Calculated properties

Compound	Symmetry	System	Theory	Remark	Result	measured
hexagonal NbBaS$_3$(30$\bar{3}$1) slab	P6$_3$/mmc	-	r²SCAN	-	E$_{surf}$ 0.41 J/m²	-
orthorhombic HfCaO$_3$	-	-	DD-RSH-CAM with spin-orbit coupling	-	calculated excess of the smallest direct bandgap over the fundamental bandgap at the DD-RSH-CAM level 0.00 eV	-
hexagonal In$_9$Co$_2$Sr	P6/mmm	-	GGA-PBEsol	-	formation energy -0.16 eV atom⁻¹	-
monoclinic Ga$_2$Se$_3$	-	-	Boltzmann equation in r²SCAN+rVV10	-	relative coherence contribution to the lattice thermal conductivity at 300 K (BTE, r2SCAN) 1.65 %; max-to-min anisotropy ratio of the phonon thermal conductivity at 300 K from r²SCAN BTE calculations 1.48; r2SCAN BTE phonon thermal conductivity κ$_{ph}$ in the direction of poorest heat conduction at 300 K 4.29 W m-1 K-1; mean relative phonon linewidth at 300 K (BTE, r2SCAN) 0.94 %; directionally averaged lattice thermal conductivity κ$_L$ at 300 K from the r2SCAN phonon BTE 5.23 W m-1 K-1; average lattice thermal conductivity at 300 K for a grain size of 20 nm (r2SCAN+rVV10) 1.604 W m-1 K-1	Ga2Se3 (defect zinc blende, F-43m): thermal conductivity = 0.51 W/(m K) (lattice part)
cubic Fe$_{13}$Si$_3$	Pm$\bar{3}$m	-	r²SCAN	-	net spin moment 1.95 μB per atom	-
triclinic Al$_2$Fe$_3$Si$_3$	P$\bar{1}$	-	r²SCAN	-	phononic thermal conductivity κ$_{ph}$ parallel to the crystallographic a axis at 300 K from the BTE at the r2SCAN level 10.77 W m-1 K-1; κ$_{lat}$,b (300 K, BTE, r2SCAN) 11.88 W m-1 K-1; c-axis κ$_{lat}$ at 300 K from first-principles Boltzmann transport (r²SCAN) 11.01 W m-1 K-1; phonon mean free path at 50% cumulative lattice thermal conductivity at 300 K (BTE, r2SCAN) 50.1 nm; isotopically pure average lattice thermal conductivity at 300 K (r2SCAN, BTE) 11.45 W m-1 K-1; 4ph scattering rate Γ$_{4ph}$ normalised by the total rate for heat-carrying modes at 300 K (BTE with r2SCAN force constants) 3.4 %	-
tetragonal CdLaO	P4/nmm	-	r²SCAN	-	cell volume per atom 23.4 Å3/atom	-
B-type Ho$_2$O$_3$	-	-	r²SCAN	-	cell volume per atom 13.4 Å3/atom	Ho2O3 (Ia-3): volume = 14.91 Å³/atom (diffraction)
SrPt3O6	Cmmm	-	r²SCAN	-	high-frequency dielectric constant ε$_∞$ (r2SCAN) 11.80	-
orthorhombic CuAg$_3$Cl$_4$(120) slab	Pmn2$_1$	-	r²SCAN+rVV10	perhaps lowered by a distortion	E$_{surf}$ 0.24 J/m²	-
Zr3RhO	Cmcm	-	r²SCAN	without scattering by electrons; metallic, and in good metals electrons carry most of the heat; the lattice part leaves out scattering by electrons, so may be too high	phononic thermal conductivity κ$_{ph}$ parallel to the crystallographic a axis at 300 K from the BTE at the r2SCAN level 4.97 W m-1 K-1; κ$_{lat}$,b (300 K, BTE, r2SCAN) 3.36 W m-1 K-1; c-axis κ$_{lat}$ at 300 K from first-principles Boltzmann transport (r²SCAN) 4.57 W m-1 K-1; isotopically pure average lattice thermal conductivity at 300 K (r2SCAN, BTE) 4.37 W m-1 K-1; r2SCAN Boltzmann-transport lattice thermal conductivity κ$_l$ along the best-conducting direction at 300 K 4.97 W m-1 K-1	-
T2-Al$_2$MgC$_2$	-	-	r²SCAN+rVV10	-	cell volume per atom 11.3 Å3/atom	volume = 11.49 Å³/atom (298 K, diffraction)
orthorhombic AlCa$_3$Sb$_3$	Pnma	-	r²SCAN	-	r2SCAN Boltzmann-transport lattice thermal conductivity κ$_l$ along the best-conducting direction at 300 K 2.54 W m-1 K-1	-
ZnBeO2	I-42d	-	r²SCANh, of the electrons alone, at long wavelengths	-	refractive index anisotropy (Δn) 0.018; refractive index 1.853	-
monoclinic Zr$_6$C$_5$	C2/m	element: C	r²SCAN, harmonic	-	1D u$_{rms}$(C) at 298 K (r2SCAN) 0.062 Å	-
Hf2SeS5	Pm	-	r²SCAN+rVV10	-	ρ 5.88 g/cm^3; decomposition energy (negative if stable) 11 meV per atom; atomisation energy per atom 5.29 eV atom⁻¹	-
monoclinic Ti$_4$HfN(111) slab	C2/c	-	GGA-PBEsol	-	E$_{surf}$ 2.26 J/m²	-
Sc2SbS	Pnma	-	r²SCAN+rVV10	-	cell volume per atom 21.9 Å3/atom	-
B3 AlSb	-	-	TASK	-	calculated band-gap energy 2.11 eV	band gap = 1.6 eV
orthorhombic ordered Ga$_{0.5}$Al$_{0.5}$O(101) slab	Ima2	-	r²SCAN	-	E$_{surf}$ 0.82 J/m²	-
orthorhombic VMg$_2$O$_3$	Immm	-	r²SCAN+U	-	formation energy -2.74 eV atom⁻¹	-
triclinic In$_3$CdAsTe$_4$	P1	-	r²SCAN	-	high-frequency dielectric constant ε$_∞$ (r2SCAN) 9.09	-
rhombohedral Pb$_2$HgSb$_2$	R$\bar{3}$m	wavelength: 633, thickness: 10	r²SCAN, from the optical spectrum	-	ω$_p$,intra 7.50 eV	-
B20 CoSi	P2$_1$3	-	r²SCAN	-	proportion of the positive part of the thermal expansion coefficient α at 300 K cancelled by phonons with Grüneisen parameter γ < 0, from the r2SCAN functional 0.00 %; r2SCAN full-QHA average linear CTE at 300 K 9.0 10⁻⁶/K; high-temperature limit of αK_T calculated with r²SCAN 7.25 MPa/K	linear thermal expansion coefficient = 10.4 10⁻⁶/K (300 K, dilatometry)